At the WC level, IrAgCuIn (space group Pmmm) shows a DOS near E_F (about ±0.2 eV) of 0.274 states/eV per atom and a mean Fermi speed of 6.718 10⁵ m/s.
At the PBE level, tetragonal MgReSbBi (space group I4/mmm) (remark: doubtful: it includes the strain energy of another functional's geometry) shows a formation energy from the elements of 0.4 eV/atom.
According to r2SCAN, orthorhombic AgBF4 (silver(I) tetrafluoroborate) (space group Cmcm) (keeping the NaBF4 lattice) has a one-third of the trace of the high-frequency dielectric tensor of 2.246 and a long-wavelength refractive index n_∞ averaged over polarisation directions of 1.499.
According to PBEsol, cubic Ni2RhCo (space group Fm-3m) has a ρ of 10.10 g/cc, an average distance from each atom to its closest neighbor of 2.462 angstrom, an a of 5.685 angstrom and a mean distance between the nickel site and the 8 closest atoms of 2.462 angstrom.
According to PBEsol, tetragonal K2PtF4 (space group I4/mmm) has an a of 4.477 angstrom, a lattice parameter c of 12.46 angstrom, a ρ of 4.643 g/cc and an average distance from each atom to its closest neighbor of 2.232 angstrom.
At the Stillinger-Weber (force field) level, trigonal HgZn3Se2Te2 (space group P3m1) (biaxially strained by -1.5% in the (0001) plane) shows a V/N of 26 Å3/atom.
According to optB88-vdW, hexagonal WZrS2Te2 (space group P-6m2) has a min. optical phonon freq. at Γ (imag. as negative) of 21.80 cm^-1.
At the HSE06 level, trigonal InAlPSb (space group P3m1) (keeping the GaAlPSb lattice) shows a calculated direct gap E_g,dir of 1.167 eV.
At the r2SCAN level, rock-salt yttrium arsenide shows a V/N of 25 Å3/atom. Experimentally, YAs (Fm-3m) has a volume of 24.21 Å³/atom (diffraction).
At the PET-OMat-S (machine-learned potential) level, PdAu3In (space group P3m1) shows a formation energy from the elements of -0.1 eV/atom.
At the vdW-DF2 level, monoclinic MoSSe (space group Cm) (remark: doubtful) shows a conduction-band effective mass of 0.65 m₀.
At the PBEsol level, cubic Cs3Rb (space group Fm-3m) (biaxially strained by +1% in the (111) plane) shows a V/N of 103 Å3/atom.